1. ThHS (P4/nmm): PBEsol phonon-limited resistivity at 300 K along the best direction 23.91 μΩ cm, ratio of the highest to the lowest resistivity by direction 1.86, phonon-limited resistivity at 77 K by Ziman's formula 5.52 μΩ cm, rise of the phonon-limited resistivity with temperature at 300 K 0.37 % per K, Drude lifetime of the electrons at 300 K 7.8 fs, plasma energy in PBEsol 4.72 eV
2. palladium ditelluride (P-3m1): PBEsol, from the Fermi surface mean plasma frequency 5.67 eV [experiment: plasma energy = 4.5 eV (roughly, in the basal plane, at a low temperature, from the optical conductivity's spectral weight, on a single crystal)]